Q: What does DFT (r2SCAN) give for Nb3VO6 (space group P6322)?
A: The cell volume per atom is 11.6 Å3/atom.

Task: estimate the DFT (LDA) result for TiCl2 (space group Fmm2) ((010) biaxial strain, ε = +1%).
Answer: cell volume per atom 18.3 Å3/atom

Task: estimate the rVV10 result for C2N2Se3 (space group Pnma).
Answer: cell volume per atom 21.1 Å3/atom
When it is measured, the volume is 21.32 Å³/atom (125 K, diffraction).

Q: What does DFT (PBEsol) give for Pb3Sn2ZnTe6 (space group C2/m)?
A: The cell volume per atom is 30.6 Å3/atom.

Task: estimate the SevenNet-0 (machine-learned potential) result for Zr2OsCo (space group R-3m) ((110) biaxial strain, ε = +3%) (remark: not the ground state).
Answer: cell volume per atom 17.6 Å3/atom

Q: What does DFT (r2SCAN) give for Ag8Pb (space group I4/mmm)?
A: The cell volume per atom is 18.5 Å3/atom.

Q: What does r2SCAN+D3(BJ) give for CH6N4O4 (space group P2_1/c) (at a pressure of 8 GPa)?
A: The cell volume per atom is 7.0 Å3/atom.
In experiments on CH6N4O4 (P21/c) at ambient pressure, the volume is 9.09 Å³/atom (296 K, diffraction).

Q: What does PET-OMat-S (machine-learned potential) give for Al5N3PAs (space group Imm2) ((010) biaxial strain, ε = +0.5%)?
A: The cell volume per atom is 14.4 Å3/atom.

Q: What does DFT (PBEsol) give for ReFeCoGe (space group F-43m)?
A: The cell volume per atom is 12.3 Å3/atom.

Q: What does DFT (PBEsol) give for MnBiO4 (space group I41/amd) (spins parallel)?
A: The cell volume per atom is 13.9 Å3/atom.

Q: What does PET-OMat-S (machine-learned potential) give for RuNb3 (space group P2_1/m)?
A: The cell volume per atom is 17.2 Å3/atom.

Q: What does SevenNet-l3i5 (machine-learned potential) give for Rh3Pt4 (space group Immm) (at a pressure of 4 GPa)?
A: The cell volume per atom is 14.9 Å3/atom.

Task: estimate the PET-OMAD-S (machine-learned potential) result for lonsdaleite Si.
Answer: cell volume per atom 20.0 Å3/atom
Measurements on Si (Fd-3m) find a volume of 20.02 Å³/atom (diffraction).

Q: What does r2SCAN+D3(BJ) give for ordered Hf0.5Ti0.5Te2 (space group Imma)?
A: The cell volume per atom is 29.3 Å3/atom.

Q: What does r2SCAN+rVV10 give for CaNi2Al (space group P4/mmm)?
A: The cell volume per atom is 15.0 Å3/atom.

Task: estimate the PET-MAD-S 1.6 (machine-learned potential) result for Au8Zn2Tl (space group C2/m) (remark: doubtful: it relaxed to a cell whose proportions differ from the given one's by over 8%).
Answer: cell volume per atom 18.4 Å3/atom